ordered InTe0.5Se0.25S0.25 (space group #6) by PBE+D3(BJ) -> mean spacing of the layers 8.529 Å
TiVO4 (space group #65), (100) surface plane, t_film = 12.9 Å by DFT (PBE) (remark: doubtful: it includes the strain energy of another functional's geometry) -> surface energy 0.21 J/m2
HfGeSi2O8 (space group #4) by PW91 -> calculated band gap 4.76 eV
ordered SnS1.5Se0.5 (space group #26), isolated sheet, layer count 1 by PBE+D3(BJ) -> mean distance to the nearest neighbour 2.606 Å, height between the outermost atoms 3.118 Å, lattice constant a 3.705 Å, lattice constant b 6.408 Å
Fe3Co2Pt (space group P2/m) by DFT (PBE) -> density of states within about 0.4 eV of the Fermi level 0.840 states/eV per atom, spin polarisation near the Fermi level -59.83 %, largest spin moment on one atom 2.869 μB
In2GaAs3 (space group #44) by DFT (PBEsol) -> volume 26.3 Å³/atom
BiAsS2I2 (space group #26) by GLLB-SC -> hole mass (harmonic mean over directions) 0.713 m_e
TiNbSi4 (space group #22), (110) surface plane, t_film = 4.1 Å by PET-MAD-S 1.6 (machine-learned potential) -> surface energy 2.01 J/m2
orthorhombic GeS by vdW-DF-C09 -> calculated smallest direct gap 1.098 eV; vs observed: smallest direct gap 1.6 eV (single crystal, room-temperature absorption)
Cr3MoFeCoB4 (space group #6) by DFT (PBEsol) (remark: doubtful: it includes the strain energy of another functional's geometry) -> energy of mixing from Mo4FeCoB4 and Cr4FeCoB4 in the P4/m structure 20.92 meV/atom
InAl2As3 (space group P3m1), neutral Li interstitial, 24-atom cell, from the pure elements by MACE-MPA-0+D3(BJ) (machine-learned potential) -> formation energy -0.49 eV
PdAu2, (001) film, about 12 Å thick, with Ag for the outermost Au by DFT (PBE) -> work function 4.27 eV
ordered Ba0.8Sr0.2, thin film exposing the (100) face, approximately 11 Å thick, {210} in cubic notation by MS2 -> density of states within about 0.2 eV of the Fermi level 1.345 states/eV per atom
SrBiO2I (space group #63), (100) surface plane, t_film = 11.7 Å by MACE-MPA-0 (machine-learned potential) -> surface energy 0.81 J/m2
ordered In0.25Ga0.75Se0.75S0.25 (space group #156), tin atom occupying an indium lattice site (SnIn), at a (0001) biaxial strain of +2% (ordered structure's axes), site fraction 1/4 by PBE+D3(BJ) -> lattice constant a 3.863 Å, lattice constant c 15.77 Å, mean distance from the doped site to its 4 nearest neighbours 2.656 Å, change in volume per atom 0.065 %
ordered Hf0.2Zr0.8O2 (space group #87), (100) surface plane, t_film = 8.0 Å by DFT (PBEsol) -> calculated smallest direct gap 0.834 eV